We ran DFT-PBEsol on Ti2VIr2CoAl2 [I-4] and found that its atomic volume is 13.6 Å³ per atom.
We ran vdW-DF-C09 on strontium nitride [C2/m] (+3% [100] uniaxial strain) and found that its calculated bandgap energy is 0.56 eV.
We ran BEEF-vdW on NdY2O4Cl [P4/mmm] and found that its net spin moment is 0.38 μB/atom.
When MnCu3Zn4 [P4/mmm] ((100)-plane biaxial strain: +1.5%) is calculated with DFT-PBEsol, the cell parameter along the c axis is 13.86 Å, the ρ is 8.344 g cm⁻³, the average nearest-neighbor distance ⟨dNN⟩ is 2.573 Å, the shortest Zn nearest-neighbour distance is 2.567 Å, the longest Zn bond length in the first coordination shell is 2.739 Å and the strain component in the direction normal to (100) is -1.476 %.
When Ba4MgO5 [I4/m] is calculated with DFT-PBEsol, the atomic volume is 18.3 Å³ per atom.
When Ga8P4As3Sb [P3m1] is calculated with DFT-HSE06, the calculated bandgap energy is 0.46 eV.
We ran DFT-r2SCAN on Rb2CoF6 [Fm-3m] and found that its ρ is 3.784 g cm⁻³, its average nearest-neighbor distance ⟨dNN⟩ is 2.107 Å, its lattice parameter a is 8.451 Å and its mean distance between the rubidium site and the 12 closest atoms is 2.999 Å. Experimentally, Rb2CoF6 (Fm-3m) has a = 8.46 Å (diffraction).
When Tl2SrZn2S4 [C2/m] is calculated with DFT-PBEsol (remark: without LO-TO splitting), the highest phonon wavenumber at q = 0 (without LO–TO splitting) is 297 cm⁻¹.
When antiperovskite Li3SeH ((111) plane strained biaxially by +1%, remaining dimensions unchanged) is calculated with HSE06+BSE, the binding energy E_bind of the lowest momentum-direct exciton is 0.347 eV, the EX (lowest bright state) is 4.587 eV and the index of refraction n at a wavelength of 589 nm accounting for electron-hole attraction is 2.617.
We ran DFT-PBEsol on Nb4W5Co [P4/mmm] and found that its D(E) averaged from about 0.2 eV below to about 0.2 eV above EF is 0.727 states/eV per atom, its DOS spin polarization near EF is -6.05 % and its max. atomic spin moment ms is 0.992 Bohr magnetons.
When a two-dimensional structure of UNI is calculated with DFT-PBEsol (remark: doubtful), the D(E) averaged from about 0.2 eV below to about 0.2 eV above EF is 1.369 states/eV per atom, the DOS spin polarization near EF is 99.73 % and the max. atomic spin moment ms is 1.517 Bohr magnetons.
When C6H8O4 [P1] (pressurized to 4 GPa) is calculated with r2SCAN+D3(BJ) (remark: doubtful: the cell's symmetry or starting geometry may have kept it from a lower structure), the atomic volume is 7.3 Å³ per atom. Experiment gives C6H8O4 (P1) at ambient pressure a volume of 9.21 Å³/atom (293 K, diffraction).